## SnGeS₂Se₂ (#6), two-dimensional structure, layer count 2
DFT-PBEsol results
theoretical Eg (direct): 0.285 eV

## In₅P₃Sb₂ (#44), (100) surface, film thickness 6.5 Å
r²SCAN+D3(BJ) results
theoretical Eg (direct): 0.954 eV

## chalcopyrite silver aluminium selenide, (110) surface, film thickness 10.7 Å
DFT (r2SCAN) results
theoretical Eg (direct): 2.225 eV
experiment: bulk AgAlSe2 (I-42d): band gap 2.55 eV

## Ga₄PAsSb₂ (#8), (010) surface, film thickness 10.3 Å
HSE06@PBE results
theoretical Eg (direct): 1.360 eV

## boron nitride (#187), two-dimensional structure, layer count 2
GLLB-SC results
theoretical Eg (direct): 7.739 eV
experiment: BN (hexagonal (h-BN), P63/mmc): smallest direct gap 6.45 eV (film, doped, 300 K, photocurrent excitation spectroscopy)

## Ga₂AlNP₂ (#44), (100) surface, film thickness 3.6 Å
PBE0@PBE results
theoretical Eg (direct): 2.676 eV

## B3 beryllium telluride, (110) surface, film thickness 17.8 Å
DFT-PBEsol results
theoretical Eg (direct): 1.958 eV
experiment: bulk BeTe (zinc blende, F-43m): smallest direct gap 4.1 eV (300 K, optical reflection)

## sinoite (disilicon dinitride oxide)
hybrid DFT (HSE06) results
theoretical Eg (direct): 6.578 eV

## LiCuClBr (#156), (112̄0) surface, film thickness 7.8 Å
r²SCAN+D3(BJ) results
theoretical Eg (direct): 2.824 eV

## In₂AlAs₂Sb (#44), (010) surface, film thickness 8.7 Å
hybrid DFT (HSE06) results
theoretical Eg (direct): 1.420 eV

## GeSiN2O (P21), (100) surface, 14.4 Å film
DFT-PBEsol results
theoretical Eg (direct): 3.060 eV

## LiCaN (Pnma), (010) surface, 5.4 Å film
HSE06@PBE results
theoretical Eg (direct): 1.556 eV

## RbKCl2 (R-3m)
PBE0@PBE results
theoretical Eg (direct): 7.206 eV

## HZO (#11)
hybrid DFT (HSE06) results
theoretical Eg (direct): 6.018 eV

## germanium disulfide (#137)
PBE+D3(BJ) results
theoretical Eg (direct): 1.246 eV

## AlBN2 (P3m1), (11-20) surface, 10.0 Å film
HSE06@PBE results
theoretical Eg (direct): 3.853 eV

## Na₄SSe (#123), (101) surface, film thickness 11.5 Å
LAK results
theoretical Eg (direct): 2.841 eV

## PbBrI (#160), two-dimensional structure, layer count 2
DFT-PBE results
theoretical Eg (direct): 2.625 eV

## α-quartz silica, (0001) surface, film thickness 9.1 Å
HSE06@PBE results
theoretical Eg (direct): 5.600 eV
experiment: bulk SiO2 (P42/mnm): optical gap 8.75 eV (single crystal, 290 K, optical absorption threshold)

## germania (#20), (110) surface, film thickness 4.4 Å
HSE06@PBE results
theoretical Eg (direct): 5.459 eV
experiment: bulk GeO2 (rutile, P42/mnm): band gap 4.68 eV (10 K, optical absorption)

## titanium trisulfide (#11)
GLLB-SC results
theoretical Eg (direct): 0.815 eV
experiment: band gap 1.3 eV

## WMoS2Se2 (Pm), sheet, 2 layers
HSE06@PBE results
theoretical Eg (direct): 2.026 eV
experiment: WMoS2Se2 (alloy, P63/mmc): optical gap 1.74 eV (nanostructure, UV-Vis absorbance)

## fluorite-type lead(II) fluoride, (111) surface, film thickness 17.0 Å
DFT (LDA) results
theoretical Eg (direct): 4.157 eV
experiment: bulk PbF2 (Fm-3m): band gap 5.84 eV (298 K, reflectance)

## ilmenite-type LiNbO3 (R-3)
DFT (r2SCAN) results
theoretical Eg (direct): 4.430 eV
experiment: LiNbO3 (R3c): smallest direct gap 3.8 eV (single crystal, optical absorption)

## lutetium oxyfluoride (#166), (0001) surface, film thickness 12.4 Å
DFT-PBEsol results
theoretical Eg (direct): 4.761 eV

## aluminum monoselenide (#12), two-dimensional structure, layer count 4
PBE0@PBE results
theoretical Eg (direct): 3.558 eV

## anti-Ruddlesden–Popper Ca₄As₂O, (100) surface, film thickness 4.5 Å
hybrid DFT (HSE06) results
theoretical Eg (direct): 1.462 eV

## zinc-blende aluminum nitride
HSE03 results
theoretical Eg (direct): 5.041 eV
experiment: AlN (F-43m): smallest direct gap 5.93 eV (film, spectroscopic ellipsometry)

## lithium aluminum oxide (#92)
HSE06@PBE results
theoretical Eg (direct): 6.298 eV

## cubic BAs (F-43m), (110) surface, 8.4 Å film
DFT-PBEsol results
theoretical Eg (direct): 1.245 eV
experiment: bulk BAs (zinc blende, F-43m): smallest direct gap 4.12 eV (300 K, spectroscopic ellipsometry)

## Cs₂HF (#166), (112̄0) surface, film thickness 8.8 Å
PBEsol+D3(BJ) results
theoretical Eg (direct): 2.465 eV

## tetragonal rutile tin dioxide
HSE06@PBE results
theoretical Eg (direct): 2.753 eV
experiment: band gap 3.6 eV (300 K, optical)